We ran DFT (r2SCAN) on ZnSnO₃ in R3c, rhombohedral (+3% equibiaxial strain in (0001)) and found that its atomic volume is 11.6 Å^3/atom. We ran PET-MAD-S 1.6 (machine-learned potential) on ScVSi₂ in Pmn2₁, orthorhombic (-1% equibiaxial strain in (001)) and found that its atomic volume is 15.0 Å^3/atom. When MgZnHf₂O₆ in R3, rhombohedral is calculated with MACE-MPA-0 (machine-learned potential), the atomic volume is 11.8 Å^3/atom. When TlGaBi₂ in P4/mmm, tetragonal is calculated with PET-OMAD-S (machine-learned potential), the atomic volume is 27.6 Å^3/atom. When Ge2SiC in P-6m2 (at 1 GPa) is calculated with GFN1-xTB (tight binding), the atomic volume is 23.8 Å^3/atom. We ran DFT-PBEsol on MgZn4O5 in I-4 (-2% biaxial strain in the (001) plane) and found that its atomic volume is 11.7 Å^3/atom. When HfO2 (P21/c) at ambient pressure is measured, the volume is 11.53 Å³/atom (diffraction). When rutile HfO₂ (at a pressure of 9 GPa) is calculated with DFT (r2SCAN), the atomic volume is 12.0 Å^3/atom. As measured, Rh (Fm-3m) has a volume of 13.75 Å³/atom (diffraction). When fcc Rh is calculated with PET-OMat-S (machine-learned potential), the atomic volume is 14.0 Å^3/atom.